First-principles data

compound & symmetry & experiment & functional & result \\
\hline
Ga3 S6 Sc1 & R-3 & - & DFT-HSE06 & calculated direct band gap 2.53 eV; bandgap calculated with spin–orbit coupling (SOC) 2.19 eV \\
Ba4 Cl5 Sb1 & Pmn2_1 & - & DFT-HSE06 & calculated direct band gap 1.71 eV; bandgap calculated with spin–orbit coupling (SOC) 1.68 eV \\
Ag2ZnSiSe4 & I-4 & - & r2SCANh & calculated direct band gap 2.03 eV; bandgap calculated with spin–orbit coupling (SOC) 1.98 eV; mass density 5.39 g/cm³; energy above the convex hull of competing phases 2 meV atom⁻¹ \\
In6 O12 W1 & R-3 & - & HSEsol & calculated direct band gap 3.83 eV; mass density 7.77 g/cm³; energy above the convex hull of competing phases 12 meV atom⁻¹ \\
Ga1 Sc1 Te3 & Cmc2_1 & - & DFT-HSE06 & calculated direct band gap 0.86 eV; bandgap calculated with spin–orbit coupling (SOC) 0.61 eV \\
Ga3 In1 Te4 & P6_3mc & - & DFT-HSE06 & calculated direct band gap 1.19 eV; bandgap calculated with spin–orbit coupling (SOC) 0.80 eV \\
Ge1 Hg4 S6 & Cc & density = 6.88 g/cm³ (low-temperature monoclinic) & DFT-HSE06 & calculated direct band gap 1.19 eV; bandgap calculated with spin–orbit coupling (SOC) 1.18 eV; mass density 6.57 g/cm³; energy above the convex hull of competing phases 18 meV atom⁻¹ \\
Ge2 O6 Zr1 & Pbcn & - & DFT-HSE06 & calculated direct band gap 4.87 eV \\
Ag2 Ge1 Se4 Sr1 & I222 & - & DFT-HSE06 & calculated direct band gap 0.85 eV; bandgap calculated with spin–orbit coupling (SOC) 0.78 eV \\
HfVF6 & Fm-3m & - & DFT-HSE06 & calculated direct band gap 4.01 eV; bandgap calculated with spin–orbit coupling (SOC) 3.82 eV \\
Al2 Mg1 N4 Si1 & Pmn2_1 & - & DFT-HSE06 & calculated direct band gap 5.81 eV; mass density 3.22 g/cm³; energy above the convex hull of competing phases 4 meV atom⁻¹ \\
Ag1 Ga1 S4 Zn2 & I-42m & - & DFT-HSE06 & calculated direct band gap 2.77 eV \\
Cu1 In5 Se8 & P-42m & Cu1 In5 Se8 (P-42m): band gap = 1.32 eV (film) & DFT-HSE06 & calculated direct band gap 1.12 eV; bandgap calculated with spin–orbit coupling (SOC) 1.05 eV \\
Cu3 Se3 Zr1 & R-3 & - & DFT-HSE06 & calculated direct band gap 0.52 eV \\
As4 Hg1 In4 Se1 & R3m & - & DFT-HSE06 & calculated direct band gap 0.30 eV; bandgap calculated with spin–orbit coupling (SOC) 0.17 eV \\
Ga6 O14 Sr5 & P2_1/c & - & DFT-HSE06 & calculated direct band gap 4.76 eV; mass density 4.90 g/cm³; energy above the convex hull of competing phases 10 meV atom⁻¹ \\